compound; symmetry; system; theory; result; expt.
rutile SnO₂; P4₂/mnm; -2.4% biaxial strain in the (001) plane, other dimensions held; PET-MAD-S 1.6 (machine-learned potential); "E(ε) − E(0) 19.73 meV per atom; average in-plane normal stress (+ tensile, − compressive) -11.64 GPa"; -
zinc blende BP; F4̄3m; -; HSE03; calculated energy gap 1.76 eV; band gap = 2.1 eV
α-Sn; Fd3̄m; -3% biaxial strain in the (001) plane; MACE-MPA-0 (machine-learned potential); volume 34.9 Å^3/atom; unstrained Sn (Fd-3m): volume = 34.19 Å³/atom (diffraction)
B1 ZrN; -; -2% biaxial strain in the (001) plane; r²SCAN; "(ρλ)_ab 6.399 10⁻¹⁶ Ω m²; (ρλ)_c 6.761 10⁻¹⁶ Ω m²; E(ε) − E(0) 20.09 meV per atom; average in-plane normal stress (+ tensile, − compressive) -14.16 GPa"; -